First-principles data

Compound & Symmetry & Functional & Result & expt. \\
\hline
HfTi$_2$O$_6$ & P$\bar{1}$, #2 & r2SCAN+rVV10 & D$_{calc}$ 5.61 g/cm³; cohesive energy per atom 7.23 eV/atom & - \\
NH$_4$Cd$_2$ClF$_4$ & Pmmn, #59 & r2SCAN meta-GGA & D$_{calc}$ 4.24 g/cm³; energy relative to competing phases 21 meV per atom; cohesive energy per atom 3.32 eV/atom & - \\
MgZn$_3$O$_4$ & P$\bar{4}$3m, #215 & r2SCAN meta-GGA & D$_{calc}$ 5.00 g/cm³; energy relative to competing phases 37 meV per atom; cohesive energy per atom 4.10 eV/atom & - \\
Y$_3$CuSnS$_7$ & P6$_3$, #173 & r2SCAN meta-GGA & D$_{calc}$ 4.36 g/cm³; energy relative to competing phases 17 meV per atom; cohesive energy per atom 5.00 eV/atom & density = 4.468 g/cm³ (hexagonal, X-ray density) \\
LiRh$_4$In$_5$ & P4/m, #83 & r2SCAN+rVV10 & D$_{calc}$ 9.83 g/cm³; energy relative to competing phases 30 meV per atom; cohesive energy per atom 4.31 eV/atom; DOS at E$_F$ 0.34 per eV per atom & - \\
tetragonal inverse spinel magnesium orthostannate & - & r2SCAN meta-GGA & D$_{calc}$ 4.76 g/cm³; energy relative to competing phases -11 meV per atom; cohesive energy per atom 5.09 eV/atom & Mg2SnO4 (spinel, Fd-3m): density = 4.864 g/cm³ (X-ray density) \\
Ti$_2$V$_4$C$_5$ & C2/m, #12 & r2SCAN meta-GGA & D$_{calc}$ 5.37 g/cm³; energy relative to competing phases -15 meV per atom; cohesive energy per atom 6.79 eV/atom; DOS at E$_F$ 0.27 per eV per atom & - \\
scandium(III) oxide & R$\bar{3}$c, #167 & r2SCAN meta-GGA & D$_{calc}$ 3.92 g/cm³; energy relative to competing phases 37 meV per atom; cohesive energy per atom 7.14 eV/atom & Sc2O3 (Ia-3): cohesive energy = 7.03 eV per atom (with the zero-point motion left in, extrapolated to 0 K, from enthalpies of formation and atomisation); Sc2O3 (cubic, Ia-3): density = 3.86 g/cm³ (293 K) \\